Simulation summary

TiNb₂Mo₃ (space group Cmm2, no. 35), +1.2% (100) biaxial strain | vdW-DF2 | volume 17.9 Å³ per atom
Bi₂Te₃ (bismuth(III) telluride) (space group P2₁/m, no. 11) | PET-OMat-S (machine-learned potential) | volume 38.5 Å³ per atom [measured: Bi2Te3 (R-3m): volume 33.95 Å³/atom (diffraction)]
Mo₄GeC₂Sb (space group P6̄m2, no. 187) | optB88-vdW | volume 14.3 Å³ per atom
Ni2CuAl (space group Fm-3m) | WC | volume 11.2 Å³ per atom
Na₂PdSe₂ (space group Cmc2₁, no. 36) | PBEsol | volume 22.2 Å³ per atom
K₃NaMoWO₈ (space group P3m1, no. 156) | MACE-MPA-0 (machine-learned potential) | volume 18.6 Å³ per atom
CdHg₂ZnTe₄ (space group P4̄m2, no. 115), +2% (110) biaxial strain | Stillinger-Weber (force field) | volume 32.9 Å³ per atom
cubic boron monoarsenide, external pressure of 6 GPa | r2SCAN+D4 | volume 13.0 Å³ per atom [measured: BAs (F-43m) at ambient pressure: volume 13.63 Å³/atom (diffraction)]
CaSiPAs (space group I2₁2₁2₁, no. 24) | r2SCAN | volume 22.9 Å³ per atom
hexagonal titanium diboride, +2.4% (101̄0) biaxial strain | rSCAN | volume 8.9 Å³ per atom [measured: unstrained TiB2 (P6/mmm): volume 8.55 Å³/atom (diffraction)]
Sr₄GeSeI₂ (space group P2/m, no. 10) | HSE06 | volume 37.0 Å³ per atom
Ca₃SeC₃ (space group P6̄m2, no. 187), uniaxial [0001] strain of -2.25% | HSE06 | volume 18.7 Å³ per atom
TaTiSn₂C₄ (space group P3m1, no. 156) | PET-OMat-S (machine-learned potential) | volume 15.2 Å³ per atom
MgCu2GeSe4 (space group I-42m), -1.5% uniaxial strain along [001] | r2SCAN | volume 22.5 Å³ per atom
Nb4CuSn (space group I422) | r2SCAN | volume 17.9 Å³ per atom
BaZnMgTe₃ (space group Cmcm, no. 63) | PBEsol | volume 29.6 Å³ per atom
NiAlGe (space group F-43m) | HSE06 | volume 14.5 Å³ per atom
Fe7Al2 (space group P-3m1) | PBEsol | volume 11.3 Å³ per atom
cubic aluminium arsenide, uniaxial [110] strain of +1.5% | PBEsol | volume 23.0 Å³ per atom [measured: unstrained AlAs (F-43m): volume 22.67 Å³/atom (diffraction)]
Hf₃MoCN₃ (space group Pm3̄m, no. 221) | HSE06 | volume 11.5 Å³ per atom
LiO (dilithium peroxide) (space group P4₂/mnm, no. 136), -2% (001) biaxial strain | r2SCAN | volume 9.3 Å³ per atom [measured: unstrained LiO (P63/mmc): volume 8.37 Å³/atom (diffraction)]
AgInTe2O8 (space group C2/m) | HSE06 | volume 17.4 Å³ per atom
Zr₃S₂Se₂Te₂ (space group P3m1, no. 156) | LDA | volume 24.2 Å³ per atom
Nb2IrPt5 (space group I4/mmm), -3% uniaxial strain along [100] | HSE12s | volume 15.1 Å³ per atom
CoAsO4 (space group C2/m), at 6 GPa | HSE06+D3(BJ) | volume 9.3 Å³ per atom
AuCNS (space group R3m) | r2SCAN | volume 21.0 Å³ per atom
In3Al3NP5 (space group P3m1), +1.5% uniaxial strain along [1-100] | r2SCAN | volume 21.5 Å³ per atom
CoCu₇ (space group Fmmm, no. 69) | EAM (force field) | volume 11.7 Å³ per atom
MgCdZnSe₃ (space group Imm2, no. 44) | r2SCAN | volume 25.9 Å³ per atom
Sc4LiCu (space group Cmmm) | HSE06 | volume 20.9 Å³ per atom
GeSi₆C (space group R3m, no. 160), external pressure of 10 GPa | r2SCAN | volume 16.7 Å³ per atom
Ta₂RuRh (space group Fm3̄m, no. 225) | LDA | volume 15.3 Å³ per atom